Simulation summary

Task: estimate the optB88-vdW result for 3R-tungsten diselenide.
Answer: computed smallest valence-to-conduction band gap at the same k-point 1.525 eV
In experiments on WSe2 (P63/mmc), the smallest direct gap is 1.62 eV (spectroscopic ellipsometry).

Task: estimate the DD-r2SCANH+SOC result for tetragonal LaVO4 in I41/amd (at 1.5 GPa).
Answer: computed smallest valence-to-conduction band gap at the same k-point 5.708 eV

Task: estimate the TASK result for TaRbSCl4 in #5 ((010) biaxial strain, ε = -2%).
Answer: computed smallest valence-to-conduction band gap at the same k-point 3.396 eV

Q: What does WC give for AlInScN3 in #156 ((0001) biaxial strain, ε = +1%)?
A: The computed smallest valence-to-conduction band gap at the same k-point is 2.224 eV.

Task: estimate the HSE06+D3(BJ) result for Sn2HfS6 in #148 (under an applied pressure of 2 GPa).
Answer: computed smallest valence-to-conduction band gap at the same k-point 1.764 eV

Task: estimate the DSH result for ordered Sr0.5Ca0.5O in #123 (under an applied pressure of 6 GPa).
Answer: computed smallest valence-to-conduction band gap at the same k-point 6.428 eV

Task: estimate the B1WC result for Rb2Ga2SiGe in P-6m2.
Answer: computed smallest valence-to-conduction band gap at the same k-point 1.003 eV

Task: estimate the rev-vdW-DF2 result for P2Te2SeS in #2.
Answer: computed smallest valence-to-conduction band gap at the same k-point 0.681 eV

Q: What does sX-LDA give for ordered Sn0.5Ge0.5S2 in #82 ((100) biaxial strain, ε = +3%)?
A: The computed smallest valence-to-conduction band gap at the same k-point is 2.738 eV, the total energy per atom referenced to zero strain is 10.30 meV per atom and the average in-plane normal stress (+ tensile, − compressive) is 1.587 GPa.

Task: estimate the GLLB-SC result for RhAgCs2Cl6 in #164.
Answer: computed smallest valence-to-conduction band gap at the same k-point 2.828 eV

Task: estimate the HSE06 result for Sr2SbI in #166.
Answer: computed smallest valence-to-conduction band gap at the same k-point 2.064 eV and reciprocal of the direction-averaged inverse hole effective mass 0.537 m0

Task: estimate the PBEsol result for indium niobate in #30.
Answer: computed smallest valence-to-conduction band gap at the same k-point 3.354 eV

Task: estimate the AM05 result for GaAlBP3 in P3m1 (+1.5% biaxial strain in the (0001) plane, other dimensions held).
Answer: computed smallest valence-to-conduction band gap at the same k-point 1.006 eV

Task: estimate the rVV10 result for CdSr2I6 in #162 (under an applied pressure of 3 GPa).
Answer: computed smallest valence-to-conduction band gap at the same k-point 1.759 eV

Task: estimate the DD-r2SCANH result for GaBiSbInO6 in R3 (at 2 GPa).
Answer: computed smallest valence-to-conduction band gap at the same k-point 4.961 eV

Task: estimate the HSE06 result for AgScSnO4 in I-4.
Answer: computed smallest valence-to-conduction band gap at the same k-point 3.244 eV

Q: What does PBEsol0 give for SnSi2 in #141 ((110) biaxial strain, ε = +1.6%) (remark: doubtful)?
A: The computed smallest valence-to-conduction band gap at the same k-point is 1.144 eV.

Q: What does DD-PBE0+SOC give for calcium tellurate in #13 (in the unit cell of CaWO4)?
A: The computed smallest valence-to-conduction band gap at the same k-point is 5.048 eV.

Q: What does HSE03 give for MgCdSSe in Pmm2?
A: The computed smallest valence-to-conduction band gap at the same k-point is 2.425 eV.

Task: estimate the LDA result for tetragonal barium peroxide in #139 ((110) biaxial strain, ε = -4.5%).
Answer: computed smallest valence-to-conduction band gap at the same k-point 1.925 eV

Task: estimate the DD-r2SCANH result for ScAl2N3 in I-4m2 (at 2.5 GPa).
Answer: computed smallest valence-to-conduction band gap at the same k-point 4.167 eV

Task: estimate the HISS result for ordered Ga0.8Al0.2Sb in #82.
Answer: computed smallest valence-to-conduction band gap at the same k-point 1.539 eV, reciprocal of the direction-averaged inverse hole effective mass 0.132 m0, Voigt–Reuss–Hill shear modulus 38.51 GPa, Young's modulus (Voigt–Reuss–Hill average) 95.00 GPa, elastic modulus C11 103.5 GPa and elastic modulus C12 33.67 GPa
Experiment gives Ga0.8Al0.2Sb (alloy, F-43m) a band gap of 0.94 eV (300 K, cast ingot, p-type 8.6e17 to 2.8e18 cm-3, optical).

Task: estimate the PBEsol+D3 result for GaB4As3PSb in #1 (uniaxial strain ∥ [100]: -2.4%, transverse dimensions constant).
Answer: computed smallest valence-to-conduction band gap at the same k-point 1.964 eV

Task: estimate the MS-B86bl result for beta-gallium(III) oxide (biaxially strained by -4.5% in the (001) plane, cell otherwise fixed).
Answer: computed smallest valence-to-conduction band gap at the same k-point 3.287 eV
In the lab, unstrained Ga2O3 (β, monoclinic, C2/m) shows a smallest direct gap of 4.76 eV.